Computed values

Within rigid-ion Morse (force field), tetragonal Sr2SnTiO6 in I4/m (biaxially strained by -1.5% in the (100) plane, cell otherwise fixed) (remark: doubtful) is found to have an energy relative to the unstrained cell of 7.266 meV/atom and a mean in-plane stress, positive in tension of -6.314 GPa.

Within PBEsol, rhombohedral MgCdSe2 in R3m is found to have a formation energy of -0.88 eV per atom.

demicheleite-(Cl) (BiSCl) (+4.5% axial strain along [001] at fixed cross-section) was studied in PBE+D3(BJ), where its mean distance to the nearest neighbour equals 2.729 Å, its shortest distance from S to its first shell of neighbours equals 2.633 Å and its longest distance from S to its first shell of neighbours equals 2.724 Å.

ThCr2Si2-type BaPd2As2 in I4/mmm was studied in PET-MAD-S 1.6 (machine-learned potential), where its volume equals 21.3 Å³ per atom.

monoclinic Zr3Ti3MoN7 in Cm was studied in r2SCAN (remark: doubtful: it includes the strain energy of another functional's geometry), where its formation energy equals -1.69 eV per atom.

Within PET-MAD-S 1.6 (machine-learned potential), hexagonal WReTe4 in P-6m2 (remark: doubtful: it includes the strain energy of another functional's geometry) is found to have a formation energy of 0.08 eV per atom.

tetragonal NiCuAl2 in P4/mmm (-1% equibiaxial strain in (100)) was studied in PBEsol, where its lowest optical phonon at the zone centre (negative if imaginary) equals 153.7 cm⁻¹.

Nb2SnC MAX phase in P6_3/mmc was studied in r2SCAN, where its density of states within about 0.2 eV of the Fermi level equals 0.414 states/eV per atom, its shear modulus (Hill average) equals 86.30 GPa, its Young's modulus (Hill average) equals 221.6 GPa, its elastic constant C11 equals 264.9 GPa, its elastic constant C12 equals 99.45 GPa and its elastic constant C13 equals 135.1 GPa. In the lab, Nb2SnC (P63/mmc) shows a Young's modulus of 216 GPa.

A free-standing 2D crystal of InTe was studied in PBEsol, where its ionization energy equals 5.48 eV.

monoclinic MgZn3O4 in Pm (under an applied pressure of 4 GPa) was studied in PBE, where its lattice constant a equals 5.211 Å, its lattice constant b equals 3.267 Å, its lattice constant c equals 5.630 Å, its density equals 4.928 g/cm³, its mean distance to the nearest neighbour equals 1.974 Å and its shortest distance from O to its first shell of neighbours equals 1.960 Å.

tetragonal PbCdGeS4 in I-4 was studied in PET-MAD-S 1.6 (machine-learned potential), where its elastic constant C11 equals 44.70 GPa, its elastic constant C12 equals 20.11 GPa, its elastic constant C13 equals 16.23 GPa, its elastic constant C33 equals 21.19 GPa and its elastic constant C44 equals 2.21 GPa.

Within MS2, hexagonal InVP2I2 in P-6m2 (biaxially strained by +1% in the (0001) plane, cell otherwise fixed) is found to have a density of states within about 0.2 eV of the Fermi level of 0.400 states/eV per atom.

Li2GaAl3 in Pmmm was studied in PBE+D3(BJ), where its computed band gap equals 0.00 eV.

tetragonal Fe2Ni in I4/mmm was studied in WC, where its magnetic moment equals 1.86 μB per atom.

HfS2 in Fm-3m was studied in PBEsol, where its formation energy equals -1.29 eV per atom.

Within PET-OMat-S (machine-learned potential), tetragonal CdZrO2Se in P4/mmm is found to have an elastic constant C44 of 17.03 GPa and a Poisson's ratio (Hill average) of 0.291.

A free-standing 2D crystal of SnGeBi4Te8 was studied in r2SCAN, where its computed smallest direct gap equals 1.132 eV.

trigonal CSi7 in P3m1 (under an applied pressure of 1.5 GPa) was studied in PET-OMat-S (machine-learned potential), where its volume equals 17.5 Å³ per atom.

Within GFN1-xTB (tight binding), monoclinic ZrSSe in C2/m (+1.5% axial strain along [010] at fixed cross-section) (remark: doubtful: it relaxed to a cell whose proportions differ from the given one's by over 8%) is found to have an energy relative to the unstrained cell of 1.440 meV/atom and a uniaxial stress, positive in tension of 1.319 GPa.

HfSiO4 in Cmmm (on the lattice of TiSiO4) was studied in LDA, where its computed band gap equals 1.61 eV. Measurements on unstrained HfSiO4 (amorphous) find a band gap of 6.0 eV.

B2 FeCo in Pm-3m was studied in SevenNet-0 (machine-learned potential) (remark: without LO-TO splitting), where its highest zone-center phonon equals 187 cm⁻¹.

ZrTiN2 in R-3m (-3.6% biaxial strain in the (0001) plane, other dimensions held) was studied in r2SCAN, where its density of states within about 0.2 eV of the Fermi level equals 0.348 states/eV per atom.

Within SevenNet-l3i5 (machine-learned potential), cubic FeSi in P2_13 (constrained to the RuSi lattice) is found to have a shear modulus (Hill average) of 41.75 GPa, a Young's modulus (Hill average) of 89.56 GPa, an elastic constant C11 of 66.18 GPa, an elastic constant C12 of 19.30 GPa, an elastic constant C44 of 61.41 GPa and a Poisson's ratio (Hill average) of 0.073. In the lab, unstrained FeSi (P213) shows a shear modulus of 116.5 GPa (ultrasonic interferometry with synchrotron X-rays), a Young's modulus of 310 GPa, a C11 of 316.7 GPa (single crystal, 300 K), a C12 of 112.9 GPa (single crystal, 292.8 K, ultrasonic pulse-echo) and a C44 of 139.2 GPa (single crystal, 6.5 K, ultrasonic pulse-echo).

GeSiC2 in P-6m2 (+0.75% biaxial strain in the (0001) plane) was studied in PBE+D3(BJ), where its energy relative to the unstrained cell equals 3.066 meV/atom and its mean in-plane stress, positive in tension equals 4.516 GPa.

Within optB88-vdW, SnWS2Se2 in P2/m is found to have a volume of 23.0 Å³ per atom.

Within PBE+D3(BJ), 1T-TaSe2 (-3% equibiaxial strain in (0001)) is found to have a lattice constant a of 3.337 Å, a lattice constant c of 6.249 Å, a density of 9.339 g/cm³, a mean distance to the nearest neighbour of 2.580 Å, a shortest distance from Ta to its first shell of neighbours of 2.580 Å and a longest distance from Ta to its first shell of neighbours of 2.580 Å. As measured, unstrained TaSe2 (1T, P-3m1) has a density of 8.569 g/cm³. As measured, unstrained TaSe2 (P-3m1) has a = 3.47, c = 6.256 Å (3 K, neutron powder diffraction).

Within PBE, NbTi3O8 in C222 (+3% shear strain between [100] and [010]) is found to have a mean distance to the nearest neighbour of 1.965 Å, a shortest distance from Ti to its first shell of neighbours of 1.940 Å and a longest distance from Ti to its first shell of neighbours of 2.019 Å.

rhombohedral Ga4P3As in R-3m was studied in RPBE, where its density of states within about 0.2 eV of the Fermi level equals 0.483 states/eV per atom.

triclinic CaZrC4 in P-1 (biaxially strained by +3.6% in the (001) plane, cell otherwise fixed) was studied in PBEsol, where its density of states at the Fermi level equals 0.288 states/eV per atom, its energy relative to the unstrained cell equals 25.65 meV/atom and its mean in-plane stress, positive in tension equals 8.415 GPa.

Within LDA, fluorite-type LaH2 in Fm-3m is found to have a density of states within about 0.2 eV of the Fermi level of 0.333 states/eV per atom and a mean Fermi velocity of 4.898 10⁵ m/s.

Within SevenNet-l3i5 (machine-learned potential), trigonal Ga2AlAsSb2 in P3m1 is found to have a lowest optical phonon at the zone centre (negative if imaginary) of 42.53 cm⁻¹.

Within r2SCAN, simple cubic Ge in Pm-3m is found to have a density of states within about 0.4 eV of the Fermi level of 0.444 states/eV per atom.